Simulation summary

zinc telluride (P6422), sheared by +6.75% between the [0001] and [1-100] axes / PET-OMAD-S (machine-learned potential) (remark: without LO-TO splitting) / top zone-centre optical mode 211 cm^-1; vs experimental value: unstrained ZnTe (zinc blende, F-43m): highest zone-centre phonon 177 cm⁻¹ (single crystal, 300 K, off-resonance Raman)
Zr2NiAl8 (P4/mmm) / DFT (PBEsol) (remark: without LO-TO splitting) / top zone-centre optical mode 377 cm^-1
VNbC2 (P-6m2) / HSE06 hybrid DFT / volume 11.7 Å3/atom
MgSnP2 (I-42d), +3.6% uniaxial strain along [110] / r2SCAN meta-GGA / energy relative to the unstrained structure 7.156 meV/atom / uniaxial stress σ (positive in tension) 2.513 GPa
LiTlGeF6 (P312) / r2SCAN meta-GGA / frequency of the lowest Γ-point optical mode (negative values denote imaginary frequencies) 49.92 cm^-1
In4GeSb2Se (I-42m) / r2SCAN meta-GGA / ρ_calc 5.463 g/cm³ / mean distance to the closest neighbouring atom 2.699 Å / lattice constant a 6.372 Å / c-axis lattice parameter 12.79 Å / mean bond length between the Se site and its 4 nearest neighbours 2.798 Å
Cu3Ag (P-6m2) / WC / volume 12.9 Å3/atom
GeCu2O4 (Fddd), -1% isotropic strain within the (110) plane / PBEsol+DMFT / largest long-lived d-shell local moment in the paramagnetic state 0.856 Bohr magnetons / highest instantaneous on-site magnetic moment of the d electrons 0.939 Bohr magnetons
InGa3AsBi3 (Amm2) / DFT (PBEsol) / volume 30.8 Å3/atom
YSc2S3 (P-3m1) / PET-OMat-S (machine-learned potential) (remark: without LO-TO splitting) / top zone-centre optical mode 300 cm^-1
ordered Ga0.75Al0.25As0.5Sb0.5 (Pmm2) / r2SCAN meta-GGA / volume 25.8 Å3/atom
SnPbGeSi (I212121) / MS1 (remark: doubtful: it includes the strain energy of another functional's geometry) / formation energy per atom 0.21 eV/atom
Be2HgSSe2 (Cmc21) / vdW-DF3-opt2 / frequency of the lowest Γ-point optical mode (negative values denote imaginary frequencies) 39.67 cm^-1
Ti2Ru (P-3m1) / MS-B86bl / electronic density of states near the Fermi level (within about 0.2 eV) 0.649 states/eV per atom / spin polarization near the Fermi level 3.82 % / max. atomic spin moment m_s 1.158 Bohr magnetons
Ca2PdRh (Fm-3m) / r2SCAN meta-GGA (remark: doubtful) / Fermi velocity averaged over the Fermi surface 7.525 10⁵ m/s
Cu3Au-type PtCu3 / SevenNet-0 (machine-learned potential) / formation energy per atom -0.12 eV/atom; vs experimental value: formation enthalpy -43.19 kJ/mol (powder, direct synthesis calorimetry)